compound & symmetry & method & mean atomic volume [Å^3/atom] & experimental value \\
\hline
Sr2(CN2)Cl2 & C2/m & DFT (r2SCAN) & 21.2 & volume = 20.98 Å³/atom (diffraction) \\
HgO & R-3 & r2SCAN+rVV10 & 18.7 & HgO (Imm2): volume = 16.13 Å³/atom (diffraction) \\
Ba2Mn2CuAlP4 & P42/nmc & DFT (r2SCAN) & 20.8 & - \\
lithium copper telluride (Li3CuTe2) & I-42d & DFT (r2SCAN) & 21.4 & - \\
caesium iodide & P-6m2 & hybrid DFT (HSE06) & 59.3 & CsI (Pm-3m): volume = 47.62 Å³/atom (diffraction) \\
NbRe2Al & Fm-3m & DFT (r2SCAN) & 15.2 & - \\
intermetallic CsLiPt & P63/mmc & DFT (r2SCAN) & 28.7 & - \\
Ge2Sb2TeI5 & P3m1 & r2SCAN+rVV10 & 35.6 & - \\
thallium yttrium selenide (TlYSe2) & R-3m & DFT (r2SCAN) & 29.3 & - \\
intermetallic ZrNi2Be3 & P6/mmm & DFT (r2SCAN) & 11.3 & - \\
Ba2Pd3O4Br2 & I4/mmm & rev-vdW-DF2 & 21.8 & - \\
LaEu2P2 & P-3m1 & DFT (r2SCAN) & 31.7 & - \\